{"formula": "monoclinic HfPt2Se4Te2", "sg": "Cm", "case": "+2% (001) biaxial strain", "xc": "r2SCAN+D3(BJ)", "volume [Å³ per atom]": 24.7}
{"formula": "orthorhombic TiS5", "sg": "Cmcm", "xc": "MACE-MPA-0+D3(BJ) (machine-learned potential)", "volume [Å³ per atom]": 20.5}
{"formula": "trigonal HfZr3Se6Te2", "sg": "P3m1", "case": "4.5 GPa", "xc": "r2SCAN+D3(BJ)", "volume [Å³ per atom]": 24.1}
{"formula": "monoclinic C29H23OP", "sg": "Cc", "case": "0.5 GPa", "expt.": "C29H23OP (Cc) at ambient pressure: volume = 10.57 Å³/atom (273 K, diffraction)", "xc": "rVV10", "volume [Å³ per atom]": 9.7}
{"formula": "orthorhombic Mg2AlSi2", "sg": "Immm", "case": "under uniaxial strain of -0.8% in the [010] direction", "xc": "LDA", "volume [Å³ per atom]": 17.7}
{"formula": "trigonal LuHBrI", "sg": "P-3m1", "xc": "HSE06+D3(BJ)", "volume [Å³ per atom]": 22.2}
{"formula": "rhombohedral PtNi2Ge4", "sg": "R-3m", "case": "+1.2% (0001) biaxial strain", "xc": "optPBE-vdW", "volume [Å³ per atom]": 16.4}
{"formula": "Mg2GaBiO6", "sg": "R3", "xc": "GGA-PBEsol", "volume [Å³ per atom]": 11.0}
{"formula": "Y2In2SeS5", "sg": "Cm", "xc": "HSE06+D3", "volume [Å³ per atom]": 26.1}
{"formula": "YZrFeGe2", "sg": "C2/m", "xc": "r²SCAN", "volume [Å³ per atom]": 18.2}
{"formula": "monoclinic TaTiSn2Se8", "sg": "C2/m", "xc": "r²SCAN", "volume [Å³ per atom]": 26.0}
{"formula": "Mn3Fe", "sg": "P63/mmc", "xc": "HSE", "volume [Å³ per atom]": 10.0}
{"formula": "BePb3S2Se2", "sg": "R3m", "xc": "GGA-PBEsol", "volume [Å³ per atom]": 28.4}
{"formula": "orthorhombic V2MoSn", "sg": "Ama2", "case": "-1.5% (010) biaxial strain", "xc": "GGA-PBEsol", "volume [Å³ per atom]": 15.0}
{"formula": "orthorhombic CrCl2", "sg": "Cmc2_1", "expt.": "CrCl2 (Pnnm): volume = 22.88 Å³/atom (diffraction)", "xc": "rVV10", "remark": "not the ground state", "volume [Å³ per atom]": 23.1}
{"formula": "rhombohedral TaS2", "sg": "R3m", "case": "6 GPa", "expt.": "TaS2 (Fmm2) at ambient pressure: volume = 35.06 Å³/atom (diffraction)", "xc": "r2SCAN+D3(BJ)", "volume [Å³ per atom]": 17.7}